Simulation summary

Measurements on CdF2 (Fm-3m) find a band gap of 7.8 eV (an indirect gap, at an unstated temperature). We ran LDA on fluorite CdF₂ and found that its calculated bandgap is 2.94 eV.